r²SCAN predicts that Co9Ge4H2 in Fmm2 has a largest local moment of 1.34 Bohr magnetons, a μ_0M_s of 0.00 T, a Fermi-level spin polarization magnitude of 0.00 % and a ferromagnetic stabilization energy relative to the lowest competing magnetic order of -4 meV per magnetic atom.

r²SCAN+rVV10 predicts that the (021) surface of KBa2O in Cmme has a work function Φ of 2.42 eV.

HSE06 predicts that In2O5Zn2 in Cm has a theoretical direct gap E_g^dir of 2.44 eV.

r²SCAN predicts that Al2CaSi2 in P-3m1 has an RMS Fermi velocity v_F,rms of 4.02 10⁵ m/s, a ħω_p,a of 1.52 eV, an ω_p,b of 1.52 eV and a c-axis plasma energy ħω_p of 0.90 eV.

HSE06 with spin-orbit coupling where it matters, at 300 K predicts that rhombohedral yttrium oxyfluoride in R-3m has a density of states effective mass of holes calculated with the HSE06 hybrid functional of 8.44 m0.

r²SCAN+U, from the elastic constants gives inverse spinel nickel ferrite in Imma a compressional wave speed in the polycrystal of 7.49 km/s, a polycrystalline transverse sound velocity of 3.77 km/s and a Θ_D (elastic) of 574 K. Measurements on NiFe2O4 (spinel, Fd-3m) find a longitudinal speed of sound of 7.23 km/s (polycrystal) and a transverse speed of sound of 3.66 km/s (polycrystal).

r²SCAN gives Ca3Ge3La2O12 in Ia-3d a theoretical density of 4.76 g/cm3, a formation energy with respect to competing phases of 79 meV/atom and a cohesive energy (E_coh) of 5.79 eV atom⁻¹.

PBEsol gives AlB2-type tantalum diboride in P6/mmm a bulk modulus K of 320 GPa. Measurements on it find a bulk modulus of 336.3 GPa (AlB2-type hexagonal, powder, equation of state from high-pressure X-ray diffraction).